Q: What does HSE06+BSE give for In₃SiCN₃ (space group Pm, No. 6) (at the lattice parameters of Ga₃SiCN₃)?
A: The n at 589 nm including e–h interaction is 2.534.

Task: estimate the SevenNet-l3i5 (machine-learned potential) result for Tl₂ZrF₆ (space group P3̄m1, No. 164) (+2% (0001) biaxial strain).
Answer: V/N 19.8 Å³ per atom

Measurements on AgAlO2 (Pna21) find a band gap of 2.83 eV.
Q: What does OFR2 give for AgAlO2 (space group P63/mmc)?
A: The computed bandgap is 1.62 eV.

Task: estimate the r²SCAN result for BaCa₂I₂Br₄ (space group C2, No. 5).
Answer: static dielectric constant κ 7.5

Task: estimate the rMS-RPBEl result for Sr2AuP (space group R-3m).
Answer: average electron effective mass 0.29 m_0

Task: estimate the HSE result for Cd₃Al₂Te₆ (space group R3, No. 146).
Answer: computed bandgap 2.13 eV

Task: estimate the r²SCAN result for Na₂Li₂CaP₂ (space group R3̄m, No. 166).
Answer: average electron effective mass 0.46 m_0

Task: estimate the GLLB-SC result for beta-platinum dioxide.
Answer: computed direct gap E_g,dir 1.309 eV

Task: estimate the LDA result for Sr₃PN (space group Cm, No. 8) (remark: doubtful: it includes the strain energy of another functional's geometry).
Answer: ΔE_f -0.84 eV/atom

Task: estimate the DD-RSH-CAM+SOC result for Sr₆ZrO₈ (space group Fm3̄m, No. 225).
Answer: computed bandgap 6.93 eV

Task: estimate the CAM-B3LYP result for SrAl₂P₂ (space group R3̄m, No. 166).
Answer: V/N 22.9 Å³ per atom

Q: What does MACE-MPA-0 (machine-learned potential) give for Nb₄W (space group I4/m, No. 87)?
A: The lowest zone-center optical phonon frequency (negative if imaginary) is 131.7 cm-1.